{"compound": "rhombohedral In3Al2Sb2As3", "space_group": "R3m, rhombohedral", "system": "-1% [1-100] uniaxial strain", "method": "HSE06 hybrid DFT", "atomic volume [Å3/atom]": 28.6}
{"compound": "tetragonal Zr4Au", "space_group": "I4/mmm, tetragonal", "method": "MACE-MPA-0 (machine-learned potential)", "atomic volume [Å3/atom]": 22.0}
{"compound": "trigonal Ir2CoAl3", "space_group": "P-3m1, trigonal", "method": "AM05", "atomic volume [Å3/atom]": 12.7}
{"compound": "monoclinic KHS", "space_group": "P2_1/m, monoclinic", "method": "HSE06 hybrid DFT", "atomic volume [Å3/atom]": 23.8}
{"compound": "PtRhCuAl3", "space_group": "I4/mmm", "method": "DFT-LDA", "atomic volume [Å3/atom]": 13.2}
{"compound": "tetragonal AgCd2InS4", "space_group": "I-42m, tetragonal", "system": "under an applied pressure of 1.5 GPa", "method": "DFT-LDA", "atomic volume [Å3/atom]": 22.9}
{"compound": "tetragonal BaNiSn3", "space_group": "I4mm, tetragonal", "system": "-1% (001) biaxial strain", "method": "HSE06 hybrid DFT", "atomic volume [Å3/atom]": 25.1}
{"compound": "Ti6Al3CN2", "space_group": "C2/m", "method": "DFT (PBEsol)", "atomic volume [Å3/atom]": 13.2}
{"compound": "BaLaIr", "space_group": "P3m1", "method": "vdW-DF-C09", "remark": "doubtful: it relaxed to a cell whose proportions differ from the given one's by over 8%", "atomic volume [Å3/atom]": 34.3}
{"compound": "orthorhombic MgYAl4", "space_group": "Immm, orthorhombic", "method": "SG4", "atomic volume [Å3/atom]": 19.4}
{"compound": "monoclinic MgPb3S4", "space_group": "C2/m, monoclinic", "method": "r2SCAN+rVV10+SOC", "atomic volume [Å3/atom]": 24.1}
{"compound": "NaGeCl3", "space_group": "R3c", "method": "GAM", "atomic volume [Å3/atom]": 30.4}
{"compound": "NiCd", "space_group": "Pnma", "observed": "NiCd (Fd-3m): volume 15.41 Å³/atom (293 K, diffraction)", "method": "r2SCAN meta-GGA", "atomic volume [Å3/atom]": 14.8}
{"compound": "Al3PAs2", "space_group": "I-4m2", "system": "-1% biaxial strain in the (001) plane", "method": "SG4", "atomic volume [Å3/atom]": 21.7}
{"compound": "tetragonal Ca2CuAl7", "space_group": "P4mm, tetragonal", "method": "r2SCAN meta-GGA", "atomic volume [Å3/atom]": 19.8}
{"compound": "cubic Co2Al3Si", "space_group": "Pn-3m, cubic", "method": "PET-OMAD-S (machine-learned potential)", "atomic volume [Å3/atom]": 14.0}